Calculated properties

| compound | symmetry | functional | formation energy from the elements [eV atom⁻¹] | experimental value |
|---|---|---|---|---|
| Heusler Ni2TiGa | Fm-3m, #225 | MACE-MPA-0 (a learned potential that was trained on PBE), at its own relaxed structure and not DFT's | -0.54 | formation enthalpy -170 kJ/mol (give or take 0.023, by high-temperature direct reaction calorimetry) |
| CaMg2Bi2 | P-3m1 | LAK | -0.51 | - |
| monoclinic KClO3 | - | HSE06+D3 | -0.80 | formation enthalpy -91.33 kcal/mol (291 K) |
| chalcopyrite MgSiP2 | - | r2SCAN+D4 | -0.53 | - |